## SrTa4O11 in P6322
HSE06 results
calculated band gap: 5.10 eV

## La6Al11TaO28 in C2
HSE06 results
calculated band gap: 5.91 eV

## Li2ZnSnS4 in Pc
HSE06 results
calculated band gap: 3.38 eV
measured: band gap = 2.87 eV (powder, diffuse reflectance)

## LiMn2(PO4)(P2O7) in C2
HSE06 results
calculated band gap: 2.78 eV

## MgCd3Se4 in I-42m
HSE06 results
calculated band gap: 1.99 eV

## Cu2MgGeTeSe3 in Cm
HSE06 results
calculated band gap: 1.05 eV

## Bi2MnSe4 in C2/m
HSE06 results
calculated band gap: 1.53 eV

## YAlGeO5 in Pbam
DD-r2SCANH with spin-orbit coupling results
calculated band gap: 7.52 eV